LiGe3AsTe5 [Cm, No. 8] by G0W0@r2SCAN => computed G0W0 band gap 0.44 eV
ordered MgSe0.8S0.2 [R-3m, No. 166] by G0W0@r2SCAN => computed G0W0 band gap 3.62 eV
NaGaSi2O6 [C2/c] by G0W0@r2SCAN => computed G0W0 band gap 7.99 eV
CaTa2O6 [Pm-3] by G0W0@r2SCAN => computed G0W0 band gap 4.41 eV; vs experiment: CaTa2O6 (phase not stated): band gap = 4.0 eV
ReBa2NaO6 [Fm-3m, No. 225] by G0W0@r2SCAN => computed G0W0 band gap 3.83 eV
MgTe (magnesium telluride) [F-43m, No. 216], atoms: as cut by G0W0@r2SCAN => computed G0W0 band gap 4.18 eV; vs experiment: band gap = 3.6 eV
Ba5Nb4O15 [P-3m1] by G0W0@r2SCAN => computed G0W0 band gap 4.50 eV; vs experiment: band gap = 3.59 eV (powder, UV-vis diffuse reflectance)
Tl5I2Cl3 [C2/m] by G0W0@r2SCAN => computed G0W0 band gap 3.65 eV
TiSr3O5 [I4/mcm, No. 140] by G0W0@r2SCAN => computed G0W0 band gap 5.45 eV
Hg2Sb3Cl [C2/c, No. 15] by G0W0@r2SCAN => computed G0W0 band gap 1.11 eV
HgRb2Se2 [Pbam, No. 55] by G0W0@r2SCAN => computed G0W0 band gap 3.60 eV
Al2CS [I-42d, No. 122] by G0W0@r2SCAN => computed G0W0 band gap 2.96 eV
Pr3Si6N11 [P4bm, No. 100], atoms: as cut by G0W0@r2SCAN (remark: 4f levels left out) => computed G0W0 band gap 4.69 eV
rutile stannic oxide by G0W0@r2SCAN => computed G0W0 band gap 3.41 eV; vs experiment: band gap = 3.6 eV (n-type)
CdZn4Se4S [Imm2] by G0W0@r2SCAN => computed G0W0 band gap 2.62 eV
SiTe (silicon monotelluride) [Cmc21, No. 36] by G0W0@r2SCAN => computed G0W0 band gap 1.18 eV; vs experiment: SiTe (amorphous): optical gap = 1.24 eV (mobility edge to mobility edge transition, pump-probe reflectivity)
VAsO4 [Pbcn, No. 60] by G0W0@r2SCAN => computed G0W0 band gap 4.45 eV
Y7LaO12 [C2/c, No. 15] by G0W0@r2SCAN => computed G0W0 band gap 6.07 eV
Sb2Se2S [Pnma] by G0W0@r2SCAN => computed G0W0 band gap 1.42 eV; vs experiment: Sb2Se2S (alloy, Pnma): band gap = 1.25 eV (nanostructure, optical absorption)
wadeite-type TiK2Si3O9 by G0W0@r2SCAN => computed G0W0 band gap 6.47 eV
defect chalcopyrite HgGa2S4 [I-4] by G0W0@r2SCAN => computed G0W0 band gap 3.03 eV; vs experiment: band gap = 2.84 eV (defect chalcopyrite, 298 K)
NaInSe2O8 [C2/m, No. 12] by G0W0@r2SCAN => computed G0W0 band gap 5.74 eV
Ga2Ca2O5 [Ima2, No. 46] by G0W0@r2SCAN => computed G0W0 band gap 4.84 eV
InGeTe3 [P-31m, No. 162] by G0W0@r2SCAN => computed G0W0 band gap 1.15 eV
chalcopyrite lithium gallium telluride by G0W0@r2SCAN => computed G0W0 band gap 2.96 eV; vs experiment: band gap = 2.31 eV (chalcopyrite)
Bi2Sr4O [I4mm, No. 107] by G0W0@r2SCAN => computed G0W0 band gap 1.92 eV
Bi2GeO5 [Cmc21, No. 36] by G0W0@r2SCAN => computed G0W0 band gap 4.14 eV; vs experiment: Bi2GeO5 (orthorhombic, Cmc21): optical gap = 3.35 eV (powder, nanostructure, from absorption edge near 370 nm, nanosheet microflowers, UV-vis diffuse reflectance)
praseodymium stannate pyrochlore by G0W0@r2SCAN (remark: 4f levels left out) => computed G0W0 band gap 4.99 eV
tetradymite (Bi2Te2S) [R-3m, No. 166] by G0W0@r2SCAN => computed G0W0 band gap 0.73 eV; vs experiment: band gap = 0.22 eV (polycrystal, from the Seebeck coefficient against temperature)
HoO4N [Aem2, No. 39] by G0W0@r2SCAN (remark: 4f levels left out) => computed G0W0 band gap 5.92 eV
Si2ON2 [Cmc21] by G0W0@r2SCAN => computed G0W0 band gap 7.64 eV
TaZnO4 [P-1, No. 2] by G0W0@r2SCAN => computed G0W0 band gap 4.88 eV